{"formula": "Tb₇PtI₁₂", "sg": "R3̄, #148", "xc": "DFT-HSE06", "remark": "4f moments left out", "size of the largest magnetic moment inside any terbium atomic sphere [μ_B]": 0.28}
{"formula": "La₃RhSi₃", "sg": "C2/m, #12", "xc": "DFT-HSE06", "size of the largest magnetic moment inside any lanthanum atomic sphere [μ_B]": 0.18}
{"formula": "FeScO₃", "sg": "Pnma, #62", "xc": "DFT-HSE06", "size of the largest magnetic moment inside any iron atomic sphere [μ_B]": 3.97, "lab value": "FeScO3 (R3c): ordered moment = 3.71 μB (for Fe, roughly, at 5 K)"}
{"formula": "Na₂AuO₂", "sg": "I4/mmm, #139", "xc": "DFT-HSE06", "size of the largest magnetic moment inside any oxygen atomic sphere [μ_B]": 0.35, "size of the largest magnetic moment inside any gold atomic sphere [μ_B]": 0.25}